Simulation summary

Calculations on Hg4SSeTe2 [P3m1] with MACE-MPA-0 (machine-learned potential) yield a cell volume per atom of 33.0 Å^3/atom.
With LAK, we obtain for a 2D sheet of Mo1 Se4 W1 a computed E_gap of 1.72 eV.
With PET-OMat-S (machine-learned potential), we obtain for cubic Mg4 N4 Os1 [#215] (remark: without LO-TO splitting) a maximum zone-center phonon frequency (no LO-TO splitting) of 578 cm^-1.
Calculations on hexagonal Cu1 Ru1 [#187] with DFT-PBE yield a formation energy of 0.33 eV/atom.
Calculations on trigonal Cu1 Ga1 O1 Te1 [#156] (at 3 GPa) with SCAN yield a mean density of states in a window of roughly ±0.2 eV centred on EF of 0.442 states/eV per atom and a ⟨vF⟩ of 4.846 10⁵ m/s.
With DFT-PBEsol, we obtain for TaNbSb2O10 [Pm] (-0.75% biaxial strain in the (100) plane) a longest O–neighbour distance in the first coordination sphere of 2.199 Å and a lattice strain Δd/d0 of the (100) planes of 0.454 %.
Calculations on Cu2MnSnO4 [I-42m] with DFT-PBE yield a magnetic moment per atom of 0.58 μB per atom.
With DFT-PBE, we obtain for orthorhombic O1 Ta1 Te1 [#65] (remark: without LO-TO splitting) a maximum zone-center phonon frequency (no LO-TO splitting) of 563 cm^-1.
With SevenNet-l3i5 (machine-learned potential), we obtain for trigonal Ga1 In2 Sb3 [#156] an elastic tensor component C44 of 12.11 GPa, a Voigt-Reuss-Hill Poisson ratio ν_VRH of 0.325, an empirically estimated Vickers hardness of 2.074 GPa, a vL (polycrystal) of 3.152 km s⁻¹, a transverse acoustic velocity vT in polycrystalline form of 1.604 km s⁻¹ and a Debye temperature from elastic wave velocities of 164.5 K.
With DFT-PBEsol, we obtain for TaTiCo6 [P-6m2] (on the lattice of TaVCo6) a computed E_gap of 0.00 eV.
With SevenNet-l3i5 (machine-learned potential), we obtain for HfZr3Se8 [Pmmm] a formation energy of -1.08 eV/atom.
With MACE-MPA-0 (machine-learned potential), we obtain for tetragonal O6 Sn1 Sr2 Ti1 [#123] a cell volume per atom of 13.0 Å^3/atom.
With DFT-PBEsol, we obtain for Nb2CN [Cmmm] (Cmmm order) a cell volume per atom of 10.8 Å^3/atom.
Calculations on PdCoO₂ delafossite (+2.4% uniaxial strain along [11-20]) with PET-OMAD-S (machine-learned potential) yield a cell volume per atom of 10.2 Å^3/atom.
Calculations on hexagonal Cr1 Nb1 Se2 [#187] (-1% biaxial strain in the (10-10) plane) with MACE-MPA-0 (machine-learned potential) (remark: not the ground state) yield a cell volume per atom of 22.1 Å^3/atom.
With DFT-PBE, we obtain for monoclinic Li2 O3 Ti1 [#15] a CBM effective mass of 1.02 m0.
Calculations on monoclinic Au2 Co1 Cu1 Pd2 [#6] (+2% biaxial strain in the (001) plane, other dimensions held) with DFT-PBE yield a magnetic moment per atom of 0.38 μB per atom.
With PBE+D4, we obtain for monoclinic Cu7 Li1 O4 [#12] a CBM effective mass of 2.48 m0.
Calculations on NaAlTe2 [I4/mcm] (-0.5% biaxial strain in the (001) plane) with GLLB-SC (remark: doubtful) yield an orientationally averaged effective hole mass (harmonic average) of 0.512 m0.
With DFT-PBEsol, we obtain for orthorhombic Ge1 Sn1 [#53] (+1% biaxial strain in the (001) plane) a mean density of states in a window of roughly ±0.2 eV centred on EF of 0.111 states/eV per atom, an energy relative to the unstrained structure of 1.325 meV per atom and an average of the two in-plane principal stresses (tension taken as positive) of 0.777 GPa.
Calculations on trigonal Ag5 As1 In1 O6 [#149] (+0.5% biaxial strain in the (0001) plane) with DFT-PBEsol yield a mean density of states in a window of roughly ±0.4 eV centred on EF of 0.136 states/eV per atom, an energy relative to the unstrained structure of 0.391 meV per atom and an average of the two in-plane principal stresses (tension taken as positive) of 1.114 GPa.
With DFT-PBEsol, we obtain for a 2D sheet of Nb1 S2 (on the lattice of HfS2) a WF of 5.55 eV.
With revPBE, we obtain for Nowotny–Juza LiZnAs a CBM effective mass of 0.04 m0.
With DFT-r2SCAN, we obtain for tetragonal BaTiO₃ [#99] (+1% biaxial strain in the (100) plane) a length of lattice vector c of 4.155 Å, a theoretical density of 5.889 g/cm³, an average nearest-neighbor distance of 2.083 Å, a minimum distance from O to its nearest neighbors of 1.812 Å, a longest O–neighbour distance in the first coordination sphere of 2.013 Å and a lattice strain Δd/d0 of the (100) planes of -0.697 %. In the lab, unstrained BaTiO3 (P4mm) shows a density of 6.017 g/cm³. In the lab, unstrained BaTiO3 (ferroelectric tetragonal perovskite, P4mm) shows a = 3.992, c = 4.036 Å (300 K).